- Cu3SbS4 in P-43m, +2.4% uniaxial strain along [111]: DFT-PBEsol mean atomic volume 19.1 Å³/atom; vs experimental value: unstrained Cu3SbS4 (I-42m): volume = 19.55 Å³/atom (diffraction)
- ZrZn₂ in P6₃/mmc, #194: DFT-PBEsol mean atomic volume 16.5 Å³/atom; vs experimental value: ZrZn2 (Fd-3m): volume = 16.86 Å³/atom (diffraction)
- ordered GaP₀.₈Sb₀.₂ in Imm2, #44, ε_biax = -0.5% in the (100) plane: PET-MAD-S 1.6 (machine-learned potential) mean atomic volume 21.6 Å³/atom
- YBiO₂S in P3m1, #156: r2SCAN+rVV10 mean atomic volume 17.3 Å³/atom
- ScYO₃ in P2₁/m, #11: DFT-HSE06 mean atomic volume 14.2 Å³/atom
- MgSO4 in Cmcm, at 5 GPa: DFT-PBEsol mean atomic volume 10.4 Å³/atom; vs experimental value: MgSO4 (Cmcm) at ambient pressure: volume = 10.96 Å³/atom (4 K, diffraction)
- rhombohedral BaBiO₃: DFT (LDA) mean atomic volume 16.1 Å³/atom; vs experimental value: volume = 16.58 Å³/atom (diffraction)
- Mo₂P₃ in P6̄m2, #187: rev-vdW-DF2 mean atomic volume 15.5 Å³/atom
- Hf2Ta2CN3 in P4mm: DFT-HSE06 mean atomic volume 11.2 Å³/atom
- CaLaRu₂Sn₂ in P4mm, #99: optB88-vdW mean atomic volume 24.5 Å³/atom
- NaAgCdSiO₄ in I4̄, #82: DFT-r2SCAN mean atomic volume 13.8 Å³/atom
- Ta₄W₂Mo₃ in P3̄m1, #164: PET-MAD-S 1.6 (machine-learned potential) mean atomic volume 16.7 Å³/atom
- CaMgAu₂ in P4/mmm, #123: DFT-r2SCAN mean atomic volume 20.5 Å³/atom
- MgHg2ZnS4 in R3m: DFT-r2SCAN mean atomic volume 23.5 Å³/atom
- SrCuAl₃ in Fmm2, #42: AM05 mean atomic volume 19.9 Å³/atom
- YVCu2Te4 in P2/m: optPBE-vdW mean atomic volume 27.3 Å³/atom
- CaLaRuCu in Amm2, #38: DFT-PBEsol mean atomic volume 22.3 Å³/atom
- Ba₃In₂As₃P in C2, #5: DFT-PBEsol mean atomic volume 30.8 Å³/atom
- YNiP₂ in I4̄m2, #119: SOGGA11 mean atomic volume 17.3 Å³/atom
- LuInSe2 in Amm2: DFT-PBEsol mean atomic volume 22.6 Å³/atom
- As₂Se₃ in P3̄m1, #164, ε_biax = +2.4% in the (0001) plane: rev-vdW-DF2 mean atomic volume 24.8 Å³/atom; vs experimental value: unstrained As2Se3 (P21/c): volume = 25.93 Å³/atom (diffraction)
- CaC2-type BaO₂: r2SCAN+D3(BJ)-ATM mean atomic volume 16.5 Å³/atom; vs experimental value: volume = 16.52 Å³/atom (diffraction)
- Rb₂TeBrCl₅ in Cm, #8: DFT-r2SCAN mean atomic volume 31.5 Å³/atom
- Cu₂SnBr₆ in R3̄, #148: PBEsol+D3(BJ) mean atomic volume 24.8 Å³/atom
- TiTa₂V₃N₆ in P3m1, #156: r2SCAN+D3(BJ) mean atomic volume 9.4 Å³/atom
- Ba₂BiSbO₅ in P2₁, #4: vdW-DF3-opt1 mean atomic volume 17.9 Å³/atom
- Ga2Al2PAs3 in Pmm2: DFT-PBEsol mean atomic volume 22.1 Å³/atom
- KTlS in P3m1, #156: r2SCAN0 mean atomic volume 31.7 Å³/atom
- ordered CdS₀.₆Te₀.₄ in I4̄m2, #119, [001] axis strained uniaxially by -0.75%: DFT-r2SCAN mean atomic volume 29.0 Å³/atom
- TaMo₇ in P4/mmm, #123: DFT-HSE06 mean atomic volume 15.7 Å³/atom
- LaGe2NbO8 in I-4m2: DFT-PBEsol mean atomic volume 12.7 Å³/atom
- WRh₂Ni in I4/mmm, #139: PET-OMat-S (machine-learned potential) mean atomic volume 13.7 Å³/atom